{"compound": "K3Nb3O12B2", "space_group": "#189", "experimental value": "volume = 13.29 Å³/atom (diffraction)", "method": "r2SCAN+rVV10", "volume [Å³ per atom]": 13.1}
{"compound": "NbNaN2", "space_group": "#62", "method": "r2SCAN+rVV10", "volume [Å³ per atom]": 13.4}
{"compound": "AcBr2F", "space_group": "P63/mmc", "method": "r2SCAN+rVV10", "volume [Å³ per atom]": 28.8}
{"compound": "RuTaH3", "space_group": "#221", "method": "r2SCAN meta-GGA", "volume [Å³ per atom]": 8.1}
{"compound": "ZrHfGe", "space_group": "#139", "method": "r2SCAN meta-GGA", "volume [Å³ per atom]": 19.7}
{"compound": "SrSiN2", "space_group": "I-42d", "experimental value": "SrSiN2 (P21/c): volume = 13.71 Å³/atom (150 K, diffraction)", "method": "r2SCAN+rVV10", "volume [Å³ per atom]": 13.0}
{"compound": "InNaRb2O3", "space_group": "#67", "method": "HSE06 hybrid DFT", "volume [Å³ per atom]": 19.5}
{"compound": "La2Cl3", "space_group": "#139", "method": "r2SCAN+rVV10", "volume [Å³ per atom]": 24.4}